According to HSE12, Tc substituting for Os in OsHCl6 [C2/m] (1 in 4) (remark: doubtful) has a computed max. energy gap near EF of 1.310 eV.
Experimentally, SnS (orthorhombic, Pnma) has a band gap of 1.08 eV. At the hybrid DFT (HSE06) level, SnS [P21/m] shows a computed max. energy gap near EF of 0.659 eV and a computed energy of the lowest unoccupied state relative to the highest occupied state of 0.659 eV.
At the PBEsol+SOC level, a neutral vacant W site in MgO₆WZn₂ [R3] (40-site supercell) shows a computed max. energy gap near EF of 2.039 eV and a computed energy of the lowest unoccupied state relative to the highest occupied state of 0.000 eV.
As measured, O2Sn (Pbcn) has a band gap of 3.74 eV (film, optical transmission). At the DFT (PBEsol) level, Li on the Sn site in α-PbO2-type O₂Sn (site fraction 1/16) (remark: doubtful) shows a computed max. energy gap near EF of 0.984 eV.
According to SG4, CaZr2TeO8 [Cmmm] has a computed max. energy gap near EF of 2.116 eV and a computed energy of the lowest unoccupied state relative to the highest occupied state of 2.116 eV.
In the lab, GaInO3 (β-Ga2O3 type, C2/m) shows a band gap of 3.3 eV (approximate). At the DD-r²SCANH level, hexagonal GaInO₃ shows a computed max. energy gap near EF of 4.361 eV and a computed energy of the lowest unoccupied state relative to the highest occupied state of 4.361 eV.
Experimentally, undoped Cu2Se4SiZn (wurtz-stannite, Pmn21) has a band gap of 2.2 eV (300 K, indirect). At the PBEsol+D3(BJ) level, a neutral vacant Cu site in Cu₂Se₄SiZn [I-42m] (32-site supercell) shows a computed max. energy gap near EF of 0.787 eV and a computed energy of the lowest unoccupied state relative to the highest occupied state of 0.000 eV.
At the HSE12s level, Cl on the S site (next to 6 Ca) in Ca₂MgS₃ [P-3m1] (site fraction 1/12) shows a computed max. energy gap near EF of 3.615 eV and a computed energy of the lowest unoccupied state relative to the highest occupied state of 0.000 eV.
At the hybrid DFT (HSE06) level, Ni₅Sn₅Ta₄ [I-4] shows a computed max. energy gap near EF of 0.606 eV and a computed energy of the lowest unoccupied state relative to the highest occupied state of 0.606 eV.
According to hybrid DFT (HSE06), Cs on the Ba site (6-fold site) in Ba₃MoO₆ [P2₁/c] (site fraction 1/12) has a computed max. energy gap near EF of 2.006 eV, a computed energy of the lowest unoccupied state relative to the highest occupied state of 1.036 eV, a total spin moment ms of the cell of 1 μB and a highest spin moment of any atom of 0.416 μB.
At the hybrid DFT (HSE06) level, a neutral vacant O site (site 2 of 6) in La₃LuO₆ [Pm] (30-site supercell) shows a computed max. energy gap near EF of 3.615 eV and a computed energy of the lowest unoccupied state relative to the highest occupied state of 1.006 eV.
In experiments on As2SiZn (I-42d), the band gap is 1.7 eV (chalcopyrite, 300 K, direct). According to hybrid DFT (HSE06), chalcopyrite As₂SiZn has a computed max. energy gap near EF of 1.770 eV and a computed energy of the lowest unoccupied state relative to the highest occupied state of 1.770 eV.